WO2 (Fm-3m), at 15 GPa
functional: PBEsol
remark: without LO-TO splitting
top optical phonon: 595 cm⁻¹

Al2S3 (Imm2)
functional: r2SCAN
bulk modulus: 36 GPa

ordered Hf<sub>0.5</sub>Ti<sub>0.5</sub>Rh<sub>3</sub> (P4/mmm)
functional: BEEF-vdW
density of states within about 0.2 eV of the Fermi level: 0.954 states/eV per atom

Ga<sub>3</sub>BP<sub>4</sub> (R3m), -2% uniaxial strain along [0001]
functional: r2SCAN
lattice constant a: 3.720 Å
lattice constant c: 35.82 Å
density: 3.990 g/cm³
mean distance to the nearest neighbour: 2.201 Å
shortest distance from Ga to its first shell of neighbours: 2.299 Å
longest distance from Ga to its first shell of neighbours: 2.321 Å

ordered CuGaTe<sub>0.5</sub>S<sub>1.5</sub> (C2)
functional: r2SCAN
mean electron mass: 0.15 electron masses

RbAuO2 (Cmcm)
functional: r2SCAN
volume: 21.6 Å³ per atom
measured: volume 20.89 Å³/atom (diffraction)

Zn<sub>2</sub>ScNO<sub>2</sub> (Cmc2<sub>1</sub>)
functional: PBE0
remark: without LO-TO splitting
top optical phonon: 620 cm⁻¹

O (Cmme)
functional: BEEF-vdW
computed band gap: 0.81 eV